Computed values

Crystal, Symmetry, Method, Bulk modulus B [GPa], observed
Sr2ZnGa3Ge4, #115, DFT (r2SCAN), 61, -
PdZr2S4, Cm, DFT (r2SCAN), 65, -
NbN, #109, DFT (r2SCAN), 331, "NbN (hexagonal epsilon-NbN, P63/mmc): bulk modulus 360 GPa (powder, synchrotron XRD in diamond-anvil cell)"
Zr2IrAl8, #123, DFT (r2SCAN), 120, -
BaCaAu4, #191, DFT (r2SCAN), 61, -
Ba2La2Cu2Ti2O11, #123, DFT (r2SCAN), 146, -
RhPSe, #198, DFT (r2SCAN), 159, -
Ca2NiB10, #55, DFT (r2SCAN), 166, -
D03 TbMg3, -, DFT (r2SCAN), 43, -
La2WN4, #70, DFT (r2SCAN), 119, -
CaSc(BO3)2, R-3, DFT (r2SCAN), 111, -
Ba2Zn4In3Ga, #115, DFT (r2SCAN), 47, -